Calculated properties

Formula & Space group & Case & Theory & Remark & Result & experimental value \\
\hline
B4AlSbAs4 & Cm & +1.5% shear deformation between [010] and [001] & DFT-PBE & - & mean distance to the nearest neighbour 2.141 Å; shortest distance from B to its first shell of neighbours 2.083 Å; longest distance from B to its first shell of neighbours 2.304 Å & - \\
Ga2NSb & R3m & - & DFT-PBE & - & density 5.739 g/cm³; mean distance to the nearest neighbour 2.175 Å; lattice constant a 3.707 Å; lattice constant c 20.07 Å; mean distance from the N site to its 4 nearest neighbours 2.130 Å & - \\
Zr2CN & Pnnm & - & DFT-PBEsol & - & volume 12.3 Å³/atom & - \\
WMoO6 & P21/m & +3% biaxial strain in the (001) plane & PBE0@PBE & - & calculated band gap 3.90 eV & - \\
GaIn2PAs2 & I-4m2 & - & PET-OMat-S+D3(BJ) (machine-learned potential) & - & bulk modulus 61 GPa & - \\
HgZn3S2Se2 & P3m1 & - & HSE06@PBE & - & calculated smallest direct gap 0.961 eV & - \\
ordered SnW0.5Mo0.5Se4 & Imm2 & -1.2% axial strain in the [001] direction & DFT-PBEsol & - & calculated band gap 0.00 eV & - \\
ordered Cd0.25Zn0.75S0.5Te0.5 & P-4m2 & +1.6% isotropic strain within the (001) plane & HSE06@PBE & - & calculated band gap 1.63 eV & - \\
NiPtCoRu & P4mm & - & DFT-PBEsol & - & lattice constant a 2.625 Å; lattice constant c 7.141 Å; density 13.97 g/cm³; mean distance to the nearest neighbour 2.547 Å & - \\
Pb4S2SeTe & I-4m2 & - & DFT-PBE & doubtful: the gap is so narrow that the bands may be inverted & electron effective mass 0.15 m_e & - \\
Cd3Zn3S5Se & P3m1 & +3% uniaxial strain along [11-20] & PET-OMat-S (machine-learned potential) & - & energy relative to the unstrained cell 3.870 meV/atom; uniaxial stress, positive in tension 1.713 GPa & - \\
tetragonal SrZrO3 & I4/mcm & - & DFT-PBEsol & - & volume 13.7 Å³/atom & SrZrO3 (Pnma): volume 13.79 Å³/atom (diffraction) \\
4H-silicon carbide & - & P = 9 GPa & GW (G0W0@PBE) & - & calculated band gap 3.10 eV & SiC (4H, P63mc) at ambient pressure: band gap 3.26 eV (300 K) \\
Hg2STe & R-3m & - & DFT (LDA) & - & formation energy -0.22 eV/atom & - \\
WSb2 & Fdd2 & - & DFT (LDA) & - & density of states within about 0.4 eV of the Fermi level 0.632 states/eV per atom & - \\
ordered InP0.25As0.5Sb0.25 & Amm2 & - & DFT-PBEsol & - & density 5.454 g/cm³; mean distance to the nearest neighbour 2.615 Å; lattice constant a 4.340 Å; lattice constant b 8.702 Å; lattice constant c 12.28 Å; mean distance from the In site to its 4 nearest neighbours 2.663 Å & - \\